Formula, Space group, System, lab value, Functional, Remark, Result
In₂Ag₂SiS₆, "Cc, #9", -, band gap = 2.41 eV (monoclinic), DD-r2SCANH with spin-orbit coupling, -, calculated E_gap 2.54 eV
Ag₃SbO₄, "P4₁22, #91", -, -, r²SCAN, -, formation energy per atom -0.77 eV atom⁻¹
Co₂BaSi₂, "I4/mmm, #139", -, -, r²SCAN, -, degree of current spin polarization (negative when minority-spin dominated) 0.00 %; ħω_p (minimum over directions) 2.70 eV; free-carrier plasma frequency along the direction where it is highest 3.58 eV; product of bulk resistivity and electron mean free path 26.2 10⁻¹⁶ Ω m²; ρλ figure of merit along the optimum axis 20.4 10⁻¹⁶ Ω m²; product of bulk resistivity and mean free path along the least favourable axis 30.4 10⁻¹⁶ Ω m²
AgCu₂Y₂, "P4/mbm, #127", (310) facet, -, r2SCAN+rVV10, -, work function 3.68 eV
IrCuO₄, "Cmmm, #65", (010) facet, -, r²SCAN, "on (010), nearest to Cu and O", "E_a(H₂* dissociation, r2SCAN) 0.25 eV; dissociative adsorption barrier of gas-phase H₂ (r2SCAN) 0.18 eV; r2SCAN saddle-point energy for H₂ dissociation 0.18 eV"
Zr5Ge2Te2, Cmce, -, -, "a search for other structures (r2SCAN+rVV10, from learned potentials' guesses)", -, energy of the lowest competing structure found in a search relative to this crystal -1 meV/atom
CuHg2InTe4, Pmn21, -, -, r2SCAN+rVV10, -, total magnetic moment per atom 0.00 μB/atom
Sr2InTaO6, I4/m, -, volume = 13.68 Å³/atom (diffraction), r²SCAN, -, atomic volume 13.4 Å^3/atom
chalcopyrite In₀.₅Ga₀.₅Sb, -, -, -, r²SCAN, -, atomic volume 31.8 Å^3/atom
Cd2Ti3O8, P63mc, (11-21) surface, -, r²SCAN, -, surface energy per unit area 1.02 J m⁻²
calcite-type vanadium borate, "R3̄c, #167", "(101̄4) facet, on: cation, u: V 3.5", -, r2SCAN+U with 3.5 eV on V, -, cation-site CO adsorption energy -0.67 eV; cation-site H₂O adsorption energy -1.28 eV; E_ads(CO) − E_ads(H₂O) on a metal or metalloid ion 0.61 eV
Ti₃Te₄, "C2/m, #12", -, -, r²SCAN, -, highest magnetic moment on any atom 1.30 μB; μ_0M_s 0.26 T; magnitude of the spin polarization at the Fermi level 93 %; magnetic energy difference ΔE = E_other − E_FM (lowest-energy other order) 11 meV per magnetic atom